Calculated properties

1. cesium hexachlororuthenate(IV) (Cs₂RuCl₆) [Fm-3m]: hybrid DFT (HSE06) (remark: doubtful) theoretical width of the largest electronic gap close to E_F 1.838 eV
2. barium lanthanum ruthenium oxide BaLa₂RuO₆ [R-3], neutral interstitial hydrogen atom (Hᵢ), calculated in a cell of 40 atoms: DFT (r2SCAN) (remark: doubtful) theoretical width of the largest electronic gap close to E_F 0.767 eV
3. Ga2AlAs3 [C2221], Si substituting for Ga (site 1 of 2), 1 in 8: hybrid DFT (HSE06) theoretical width of the largest electronic gap close to E_F 1.393 eV, theoretical energy separation between the highest filled and lowest empty states 0.000 eV
4. cesium potassium palladium hydride CsKPdH₄ [I-4m2], neutral palladium vacancy defect (VPd), calculated in a cell of 56 atoms: DFT (r2SCAN) theoretical width of the largest electronic gap close to E_F 2.127 eV, theoretical energy separation between the highest filled and lowest empty states 2.127 eV
5. lithium aluminum gallium oxide Li₃AlGa₂O₆ [Cm]: hybrid DFT (HSE06) theoretical width of the largest electronic gap close to E_F 2.845 eV, theoretical energy separation between the highest filled and lowest empty states 2.845 eV
6. potassium scandium thallium bromide K₂ScTlBr₆ [R3], neutral bromine vacancy defect (VBr) (site 2 of 2), calculated in a cell of 30 atoms: hybrid DFT (HSE06) (remark: doubtful: the cells may differ in a second way, such as a distortion that only some of them made, so their differences needn't come from the stated change) theoretical width of the largest electronic gap close to E_F 3.750 eV
7. gallium aluminum nitride Ga₅Al₂N₇ [Imm2], oxygen at the nitrogen position (ON) (site 2 of 4), O doping level: 14.3%: PBEsol+D3(BJ) theoretical width of the largest electronic gap close to E_F 1.287 eV, theoretical energy separation between the highest filled and lowest empty states 0.000 eV
8. niobium vanadium oxide NbVO₅ [C2/m], tin at the niobium position (Sn_Nb), sublattice concentration 1/6: DD-r2SCANH theoretical width of the largest electronic gap close to E_F 4.422 eV, theoretical energy separation between the highest filled and lowest empty states 4.422 eV, total spin magnetic moment of the cell 1 Bohr magnetons, max. atomic spin moment m_s 0.641 Bohr magnetons
9. BaGeAs2O8 [C2/m], neutral O vacancy (site 1 of 3), 36-atom cell: evGW@r2SCAN theoretical width of the largest electronic gap close to E_F 5.749 eV, theoretical energy separation between the highest filled and lowest empty states 5.749 eV
10. Ruddlesden-Popper Ba2ZrO4 [I4/mmm]: hybrid DFT (HSE06) theoretical width of the largest electronic gap close to E_F 4.623 eV, theoretical energy separation between the highest filled and lowest empty states 4.623 eV
11. ordered In₀.₂Ga₀.₈P₀.₅Sb₀.₅ [Cm], neutral phosphorus on the indium site (PIn) (next to 2 P and 2 Sb), calculated in a cell of 40 atoms: hybrid DFT (HSE06) theoretical width of the largest electronic gap close to E_F 0.272 eV, theoretical energy separation between the highest filled and lowest empty states 0.272 eV
12. tin platinum selenide Sn₂PtSe₆ [P-31m], antimony at the selenium position (SbSe), sublattice concentration 1/18: r2SCAN+rVV10 theoretical width of the largest electronic gap close to E_F 0.449 eV, theoretical energy separation between the highest filled and lowest empty states 0.000 eV
13. chalcopyrite BCuS₂: DD-r2SCANH theoretical width of the largest electronic gap close to E_F 2.826 eV, theoretical energy separation between the highest filled and lowest empty states 2.826 eV [observed: optical gap 3.61 eV (at an unstated temperature, by diffuse reflectance, on a powder)]
14. ordered Mg₀.₅Cd₀.₅S₀.₅Se₀.₅ [Cm], beryllium at the magnesium position (BeMg) (next to 1 S and 3 Se), sublattice concentration 1/8: DD-r2SCANH theoretical width of the largest electronic gap close to E_F 3.360 eV, theoretical energy separation between the highest filled and lowest empty states 3.360 eV
15. FrPbCO3F [P-6m2], neutral Fr vacancy, 28-atom cell: hybrid DFT (HSE06) (remark: doubtful: the k-mesh, or the interpolation on it, may be too coarse) theoretical width of the largest electronic gap close to E_F 4.512 eV
16. cesium hydride (CsH) [P-6m2]: hybrid DFT (HSE06) theoretical width of the largest electronic gap close to E_F 3.582 eV, theoretical energy separation between the highest filled and lowest empty states 3.582 eV [observed: CsH (Fm-3m): band gap 4.4 eV (at zero pressure)]
17. Ag₂HgS₃SeSn [Cm], chlorine at the sulfur position (ClS) (site 1 of 2), sublattice concentration 1/12: hybrid DFT (HSE06) theoretical width of the largest electronic gap close to E_F 0.685 eV, theoretical energy separation between the highest filled and lowest empty states 0.000 eV
18. Ba2InSbO6 [Fm-3m]: hybrid DFT (HSE06) theoretical width of the largest electronic gap close to E_F 2.587 eV, theoretical energy separation between the highest filled and lowest empty states 2.587 eV
19. cadmium zinc selenide Cd₅ZnSe₆ [P1], neutral selenium vacancy defect (VSe) (site 5 of 6), calculated in a cell of 24 atoms: DFT (PBEsol) theoretical width of the largest electronic gap close to E_F 1.136 eV, theoretical energy separation between the highest filled and lowest empty states 1.136 eV
20. AlBGaP₃ [P3m1], arsenic at the phosphorus position (AsP) (next to 1 B), sublattice concentration 1/27: HSEsol theoretical width of the largest electronic gap close to E_F 1.562 eV, theoretical energy separation between the highest filled and lowest empty states 1.562 eV
21. RbNa₂Au₃Bi₂ intermetallic [R-3m], cesium at the rubidium position (CsRb), sublattice concentration 1/4: PBEsol0 (remark: doubtful) theoretical width of the largest electronic gap close to E_F 1.187 eV, theoretical energy separation between the highest filled and lowest empty states 1.187 eV
22. Ba2LuBiO6 [C2/m], Ge substituting for Bi, 1 in 4: hybrid DFT (HSE06) theoretical width of the largest electronic gap close to E_F 2.779 eV, theoretical energy separation between the highest filled and lowest empty states 0.687 eV, total spin magnetic moment of the cell 1 Bohr magnetons, max. atomic spin moment m_s 0.248 Bohr magnetons
23. InGa5Al2N8 [C222], P substituting for N (next to 1 Al, 2 Ga and 1 In), 1 in 16: DD-RSH-CAM theoretical width of the largest electronic gap close to E_F 2.672 eV, theoretical energy separation between the highest filled and lowest empty states 2.672 eV
24. Cd4Zn4S5Te3 [P3m1]: PBE0 theoretical width of the largest electronic gap close to E_F 1.275 eV, theoretical energy separation between the highest filled and lowest empty states 1.275 eV